r2SCAN+SOC gives As substituting for S (site 4 of 4) in Pb6SnS7 (space group Immm) (1 in 14) a theoretical occupied-unoccupied gap of 0.000 eV. sX-LDA predicts that a Cl dopant on a Br site (site 1 of 3) in monoclinic K2TeBr6 (space group #14) (8.33% Cl substitution) has a theoretical largest spacing between adjacent energy levels near the Fermi level of 2.841 eV and a theoretical occupied-unoccupied gap of 2.841 eV. In the lab, undoped K2TeBr6 (P21/c) shows an optical gap of 2.17 eV (optical).